Simulation summary

Calculations on tetragonal Sc₂TiCoC₃ (No. 123) with PBEsol yield a formation energy of -0.43 eV/atom.
With r2SCAN+rVV10, we obtain for triclinic Ta₂CO₇ (No. 2) a formation energy of -2.58 eV/atom.
Calculations on orthorhombic NiTeO₃ (No. 62) with r2SCAN+U yield a calculated density of 6.63 g/cm3 and an E_hull (compound itself excluded from the hull) of 44 meV per atom.
Experimentally, B2S3 (P21/c) has a volume of 20.04 Å³/atom (diffraction). With r²SCAN, we obtain for B2S3 (P1) a cell volume per atom of 47.5 A^3/atom.
Calculations on orthorhombic Ta₄Pt₅Ge₅ (No. 19) with r²SCAN yield a calculated density of 14.66 g/cm3, an E_hull (compound itself excluded from the hull) of 90 meV per atom, an atomization energy per atom of 6.10 eV/atom and a total DOS at the Fermi energy of 0.27 per eV per atom.
With r2SCAN+rVV10, we obtain for monoclinic ReRhP₂ (No. 11) a cell volume per atom of 13.8 A^3/atom.
Calculations on monoclinic Ga₂TiO₂ (No. 8) with r²SCAN yield a formation energy of -1.89 eV/atom.
Calculations on tetragonal Ti₃V₂O₈ (No. 134) with r2SCAN+U yield a total magnetic moment per atom of 0.00 Bohr magnetons per atom.
Calculations on monoclinic Ge₂Si (No. 5) with r²SCAN yield a theoretical Eg of 0.72 eV.
With r²SCAN, we obtain for monoclinic InOsO₄ (No. 14) a bulk modulus K of 191 GPa.
With r²SCAN, we obtain for trigonal Mn₂Fe₃Ga (No. 164) a bulk modulus K of 119 GPa.
When KFe2S3 (Cmcm) is measured, the volume is 22.56 Å³/atom (diffraction). With r2SCAN+rVV10, we obtain for orthorhombic KFe₂S₃ (No. 63) a cell volume per atom of 22.1 A^3/atom.